Computed values

CuSbSe2 (R-3m) / SevenNet-0 (machine-learned potential) (remark: without LO-TO splitting) / top zone-centre optical mode 154 cm^-1 [experimental value: CuSbSe2 (Pnma): highest zone-centre phonon = 223.1 cm⁻¹ (film, far-infrared FTIR)]
Ga3LuO6 (Cm) / MACE-MPA-0 (machine-learned potential) (remark: without LO-TO splitting) / top zone-centre optical mode 691 cm^-1
ordered Ge0.5Si2.5N4 (I-4) / PBEsol (remark: without LO-TO splitting) / top zone-centre optical mode 935 cm^-1
B2 RhAl (Pm-3m) / r2SCAN (remark: without LO-TO splitting) / top zone-centre optical mode 291 cm^-1
ScLuBiAlO6 (R3) / r2SCAN (remark: without LO-TO splitting) / top zone-centre optical mode 680 cm^-1
In2GaAl2P5 (Cm) / PET-OMAD-S (machine-learned potential) (remark: without LO-TO splitting) / top zone-centre optical mode 426 cm^-1
CSi3 (P-4m2) / PBEsol (remark: without LO-TO splitting) / top zone-centre optical mode 625 cm^-1
LaSbO3 (P2_1/m) / MACE-MPA-0 (machine-learned potential) (remark: without LO-TO splitting) / top zone-centre optical mode 636 cm^-1
ordered Ba0.75Ca0.25Cl2 (Pm-3m) / PBE (remark: without LO-TO splitting) / top zone-centre optical mode 196 cm^-1
ordered PtGe0.5Si0.5 (Pmn2_1) / MACE-MPA-0 (machine-learned potential) (remark: without LO-TO splitting) / top zone-centre optical mode 355 cm^-1
ZrGe3Si2N8 (C2) / PET-MAD-S 1.6 (machine-learned potential) (remark: without LO-TO splitting) / top zone-centre optical mode 947 cm^-1
rocksalt PbS / LDA (remark: without LO-TO splitting) / top zone-centre optical mode 41 cm^-1 [experimental value: highest zone-centre phonon = 65.04 cm⁻¹ (300 K, zone-centre TO phonon)]
VN (Fm-3m) / MACE-MPA-0 (machine-learned potential) (remark: without LO-TO splitting) / top zone-centre optical mode 234 cm^-1
KLiBi2O6 (R3m) / SevenNet-0 (machine-learned potential) (remark: without LO-TO splitting) / top zone-centre optical mode 559 cm^-1
RuPt (P4/mmm), under biaxial strain of -0.8% in the (001) plane / PET-OMAD-S (machine-learned potential) (remark: without LO-TO splitting) / top zone-centre optical mode 208 cm^-1
GeSe, sheet / RPBE (remark: doubtful: it relaxed to a cell whose proportions differ from the given one's by over 8%; without LO-TO splitting) / top zone-centre optical mode 234 cm^-1